First-principles data

Crystal  Symmetry  Case  Method  Remark  Result  measured
Ga0.633Ir0.367As  F-43m  random alloy  r2SCAN  -  ΔE_mix 115.6 meV/atom; solid-solution interaction parameter W 0.995 eV per shared site; density 7.20 g/cm^3; volume in excess of the Vegard's law prediction 0.0 %  -
Eu5Pb3  I4/mcm  (110) surface, ending in half a plane of Eu2Pb2 over 2 Eu  r2SCAN  -  displacement of surface europium atoms away from the middle of the slab 0.03 Å; displacement of surface lead atoms away from the middle of the slab -0.28 Å  -
Y3C4(1 0 0)  P4/mnc  outermost layer Y (out of Y3C3), subsurface Y2C (out of Y3C3), YC2 (out of Y3C3), 2 C, Y2C3 (out of Y3C3) and Y3C4  r2SCAN  -  isotropic part of the surface stress tensor (positive for tension) -0.3 N/m  -
ordered Mg0.2Zn0.8O(10-10)  P3m1  outermost layer Mg2Zn3O5, subsurface Zn5O5, from the bulk band edges  HSE06  -  EA 3.71 eV  Mg0.2Zn0.8O (P63mc): electron affinity = 3.7 eV (film, UPS and UV-vis Tauc gap)
GeAsSe(0 0 1)  Pnna  outermost layer 2 Se, subsurface 2 As  r²SCAN+rVV10  -  displacement of surface selenium atoms away from the middle of the slab 0.03 Å  -
RhPS(0 0 1)  Pca21  outermost layer S, subsurface Rh, from the bulk band edges  HSE06  -  EA 3.63 eV  -
monoclinic ZrO2  P21/c  defect pair of Hf replacing Zr and Ti replacing Zr  HSE06  -  complex binding energy (Fermi energy at mid-gap, energy cost of separating the pair) 0.00 eV; complex binding energy (Fermi energy at the conduction band edge, energy cost of separating the pair) 0.02 eV; complex binding energy (neutral defects, energy cost of separating the pair) 0.00 eV  -
SrB6(1 1 1)  Pm-3m  outermost layer 3 B, subsurface Sr  r2SCAN  -  displacement of surface boron atoms away from the middle of the slab -0.21 Å  -
ordered CuIn0.5Ga0.5S2  I-4  Pr replacing In, optimal growth conditions for forming the defect  r²SCAN with HSE06 band edges  -  formation energy (EF = Eg/2) 1.26 eV  -
Ba5Pt2O9  P321  Y replacing Ba, 2d (1/3, 2/3, z) with z = 0.25  HSE06  further charges may be stable  (+/-) transition level above the valence band 2.28 eV; (+/-) transition level below the conduction band 1.39 eV  -
Ca3In2P4  Pnnm  (110) surface, ending in P over In, Ca and P, from the bulk band edges  r2SCAN  -  EA 3.39 eV  -
Cd8Te7Se  F-43m  (110) surface, ending in Cd4Te3Se over Cd4Te4, from the bulk band edges  HSE06  -  EA 4.36 eV  -